DFT results

We ran GGA-PBE on LaThTc4 in P-3m1 and found that its enthalpy of formation is 0.0 eV atom⁻¹. When CeP in Fm-3m is calculated with r²SCAN+rVV10, the enthalpy of formation is -1.7 eV atom⁻¹. We ran r²SCAN+rVV10 on lautite (CuAsS) and found that its enthalpy of formation is -0.2 eV atom⁻¹. Experimentally, CuAsS (Pnma) has a formation enthalpy of -64.3 kJ/mol (at 298 K, by electromotive force measurements). We ran r²SCAN on orthorhombic PaIr in Cmcm and found that its enthalpy of formation is -1.0 eV atom⁻¹. When rocksalt ThN is calculated with r²SCAN, the enthalpy of formation is -1.7 eV atom⁻¹. In the lab, it shows a formation enthalpy of -391.2 kJ/mol, or -2.027 eV/atom (298.15 K, National Bureau of Standards selected value). We ran r²SCAN on trigonal YAl2Ge2 in P-3m1 and found that its enthalpy of formation is -0.5 eV atom⁻¹. We ran r²SCAN on hexagonal RbPbBiF6 in P-6 and found that its enthalpy of formation is -2.7 eV atom⁻¹. We ran optB86b-vdW on triclinic InSnF3 in P-1 and found that its enthalpy of formation is -2.1 eV atom⁻¹. We ran r²SCAN+rVV10 on monoclinic BaOsO5 in Cm (spin-unpolarized) and found that its enthalpy of formation is -1.7 eV atom⁻¹. We ran r²SCAN on UFe2As2 in I4/mmm and found that its enthalpy of formation is -0.5 eV atom⁻¹. When Sillén-type BaBiO2Br in Cmcm is calculated with r²SCAN+rVV10, the enthalpy of formation is -2.2 eV atom⁻¹. When monoclinic KSrPSe4 in P21/m is calculated with r²SCAN+rVV10, the enthalpy of formation is -1.2 eV atom⁻¹. We ran r²SCAN on Li5SiN3 in C2/m and found that its enthalpy of formation is -0.9 eV atom⁻¹. When monoclinic AgGaTeS in Cc is calculated with r²SCAN+rVV10, the enthalpy of formation is -0.4 eV atom⁻¹. When tetragonal Th2InGe2 in P4/mbm is calculated with r²SCAN, the enthalpy of formation is -0.6 eV atom⁻¹. When cubic BaRhIn3 in Pm-3m is calculated with r²SCAN, the enthalpy of formation is -0.5 eV atom⁻¹. When trigonal ThZr2W3Re3 in P-3m1 is calculated with r²SCAN, the enthalpy of formation is -0.1 eV atom⁻¹. When TlSbO2 in P21/m is calculated with r²SCAN+rVV10, the enthalpy of formation is -1.2 eV atom⁻¹. When rhombohedral ScAlO3 in R3c is calculated with r²SCAN, the enthalpy of formation is -3.5 eV atom⁻¹. We ran r²SCAN+rVV10 on monoclinic Cs2Ag3Te2F in C2/m and found that its enthalpy of formation is -1.1 eV atom⁻¹. We ran r²SCAN on K2NiP in Cmcm and found that its enthalpy of formation is -0.3 eV atom⁻¹. When hexagonal ScAl2BC3 in P63/mmc is calculated with r²SCAN, the enthalpy of formation is -0.3 eV atom⁻¹. When Pb2O(SeO4) in C2/m is calculated with r²SCAN, the enthalpy of formation is -1.1 eV atom⁻¹. When trigonal Si3BC3P in P3m1 is calculated with r²SCAN, the enthalpy of formation is -0.3 eV atom⁻¹. We ran r²SCAN on Li2Lu2Cu2P3 in P-3m1 and found that its enthalpy of formation is -1.0 eV atom⁻¹. We ran LDA on cubic La2Pt2O7 in Fd-3m and found that its enthalpy of formation is -2.2 eV atom⁻¹. We ran r²SCAN+rVV10 on tetragonal NbRuBi in I4mm and found that its enthalpy of formation is -0.1 eV atom⁻¹. When tetragonal RbNaMg2H6 in P4/mmm is calculated with r²SCAN, the enthalpy of formation is -0.3 eV atom⁻¹. When rhombohedral BaThIr7 in R-3m is calculated with GGA-PBE, the enthalpy of formation is -0.3 eV atom⁻¹. We ran GGA-PBE on hexagonal BaPt in P-6m2 and found that its enthalpy of formation is -0.6 eV atom⁻¹. We ran r²SCAN+rVV10 on CsInS3 in P21/c and found that its enthalpy of formation is -0.9 eV atom⁻¹. When monoclinic V2O3(SeO4)2 in C2/c is calculated with r²SCAN, the enthalpy of formation is -1.4 eV atom⁻¹.